Computed values

formula; symmetry; system; experimental value; theory; remark; volume [Å³ per atom]
orthorhombic Pt3GeSi; Cmcm, #63; -2% biaxial strain parallel to (001); -; MACE-MPA-0 (machine-learned potential); -; 16
SnS; Cmce; -; SnS (Pnma): volume 24.54 Å³/atom (diffraction); DFT (LDA); -; 24
monoclinic Ga5AlP6; Cm, #8; +1.5% biaxial strain parallel to (001); -; MACE-MPA-0 (machine-learned potential); -; 21
tetragonal Sr2TiNbO6; P4/mmm, #123; -1.2% biaxial strain parallel to (110); -; DFT-PBEsol; -; 12
rhombohedral ordered AgBr0.5I0.5; R3m, #160; -; -; DFT-PBE; -; 34
cubic ordered Al0.75Ga0.25P; P-43m, #215; uniaxial [001] strain of -0.75%; -; GFN1-xTB (tight binding); -; 22
PbNi2O3; Cmmm; -; -; PET-OMat-S (machine-learned potential); doubtful: it relaxed to a cell whose proportions differ from the given one's by over 8%; 14
orthorhombic HfVTi2O8; Cmmm, #65; uniaxial [100] strain of +0.8%; -; DFT-PBEsol; -; 11
monoclinic In2SbAsSeTe5; Pm, #6; -; -; PBE+D3(BJ); -; 29
orthorhombic Fe3Ni2; Fmmm, #69; +1% biaxial strain parallel to (001); -; EAM (force field); -; 11
Co2ZrSi6; P-3m1; +2% biaxial strain in the (11-20) plane; -; DFT-PBE; -; 15
TiSiO4; P63mc; +0.5% biaxial strain in the (0001) plane; -; DFT-PBE; -; 21